Q: What does PET-OMat-S (machine-learned potential) give for Sr2HfPbO6 (P4/mmm)?
A: The bulk modulus K is 133 GPa.

Q: What does PET-OMat-S (machine-learned potential) give for Ba2RuSnO6 (P4/mmm) (-1% strain applied along the [100] axis)?
A: The E_strain is 0.873 meV atom⁻¹ and the uniaxial stress (+ tensile, − compressive) is -2.018 GPa.

Task: estimate the HSE06@PBE result for Hf3N2O3 (Cmcm) (+2.25% uniaxial strain along [001]).
Answer: calculated minimum direct band gap 4.813 eV

Task: estimate the r2SCAN result for Sr3MnGaO6 (C2/c).
Answer: largest single-site spin moment (m_max) 3.700 μB

Q: What does r2SCAN give for CdIn2HfO6 (P-6m2)?
A: The average volume per atom is 14 Å3/atom.

Task: estimate the PBE result for a 2D sheet of CdZnI4.
Answer: calculated minimum direct band gap 2.279 eV

Q: What does optB88-vdW give for a sheet of WSe2?
A: The ionization energy is 5.3 eV.

Task: estimate the LDA result for InGaO3 (R3c) (on the lattice of BiGaO3).
Answer: bulk modulus K 121 GPa

Q: What does r2SCAN give for delafossite CuRhO2?
A: The lattice parameter along the a axis is 3.089 Å, the unit-cell edge length c is 17.07 Å, the ρ_calc is 7.008 g/cm³ and the mean nearest-neighbor separation is 1.887 Å.
Measurements on it find a = 3.082, c = 17.094 Å (powder X-ray diffraction at room temperature).

Q: What does rev-vdW-DF2 give for W2SSe3 (P3m1)?
A: The calculated minimum direct band gap is 1.298 eV.

Q: What does r2SCAN give for Ge4S2SeTe (I-4m2)?
A: The formation energy per atom is -0.1 eV/atom.

Task: estimate the PET-OMAD-S (machine-learned potential) result for TaSi5C6 (P3m1) (remark: without LO-TO splitting).
Answer: highest-frequency Γ mode without LO–TO splitting 860 cm⁻¹

Q: What does PBE give for rock-salt CsI ((001) plane strained biaxially by +3%, remaining dimensions unchanged)?
A: The directionally averaged hole effective mass (harmonic mean) is 1.302 m₀.

Q: What does PET-OMat-S (machine-learned potential) give for AgCuIn2Se4 (Aem2)?
A: The G_Hill is 15.86 GPa, the VRH Young's modulus is 42.77 GPa, the highest Γ-point phonon frequency of the simulation cell is 209.8 cm⁻¹, the total energy with respect to the I-4-ordered phase is 27.59 meV atom⁻¹, the ν_VRH is 0.348 and the longitudinal wave velocity of the polycrystalline aggregate is 3.531 km/s.

Q: What does LDA give for PtSSe (P-6m2)?
A: The density of states within about 0.2 eV of the Fermi energy is 0.580 states/eV per atom.

Q: What does PBE0@PBE give for a 2D sheet of InGaSe2 (using the InGaS2 cell parameters)?
A: The calculated E_g is 3.1 eV.